Computed values

[rigid-ion Morse (force field)] MgSiO3 [C2/m], +3% biaxial strain in the (001) plane: volume per atom = 10.6 Å³/atom; vs measured: unstrained MgSiO3 (Pbca): volume = 10.42 Å³/atom (diffraction)
[PET-MAD-S 1.6 (machine-learned potential)] Hf3W3Zr2C4 [#156], biaxially strained by +2.4% in the (0001) plane: volume per atom = 15.3 Å³/atom